DFT results

[HSE06 hybrid DFT] MgSnN2 (R3m), on the lattice of MgGeN2: calculated minimum vertical band gap = 1.460 eV [experiment: unstrained MgSnN2 (alloy, Fm-3m): band gap 2.3 eV]
[vdW-DF-cx] In2ClI (Amm2): calculated minimum vertical band gap = 1.292 eV
[r2SCAN meta-GGA] Hf2CaSrO6 (Imm2): calculated minimum vertical band gap = 4.804 eV
[HSEsol] NbAlBa2O6 (P4/mmm): calculated minimum vertical band gap = 1.974 eV
[RPBE] Hf2SiGeO8 (I-4): calculated minimum vertical band gap = 4.929 eV
[DFT-LDA] MoSSe (P-3m1), (0001) in-plane biaxial strain of -1.5%: calculated minimum vertical band gap = 1.748 eV
[PBE+D3(BJ)] Mo4S3Se4Te (Pm), ε_[010] = -0.5%, uniaxial: calculated minimum vertical band gap = 1.093 eV
[HSE06 hybrid DFT] Ti3PbBa2O9 (P-3m1): calculated minimum vertical band gap = 3.448 eV
[HSE06+D3(BJ)-ATM] InYSc4N6 (Pm): calculated minimum vertical band gap = 1.560 eV
[HSEsol] GeSiO4 (Cmmm): calculated minimum vertical band gap = 5.068 eV
[r2SCAN meta-GGA] wurtzite ZnTe: calculated minimum vertical band gap = 1.825 eV [experiment: ZnTe (P63mc): band gap 2.3 eV (nanostructure, micro-photoluminescence of single nanowires at room temperature)]
[HSE06@PBE] Zn2CdMgO4 (Pm), ε_[001] = -1%, uniaxial: calculated minimum vertical band gap = 2.408 eV
[MS2] TiZrSr2O6 (P4mm), in the Ba2ZrTiO6 lattice: calculated minimum vertical band gap = 2.940 eV
[GW (G₀W₀@LDA)] GeS2 (P42/nmc): calculated minimum vertical band gap = 2.237 eV
[PBE0@PBE] AlAuSe2 (Pmn21), ε_[100] = +2.4%, uniaxial: calculated minimum vertical band gap = 1.778 eV
[GLLB-SC] Cd4SrBaAs4 (P-3m1), under an applied pressure of 2 GPa: calculated minimum vertical band gap = 0.841 eV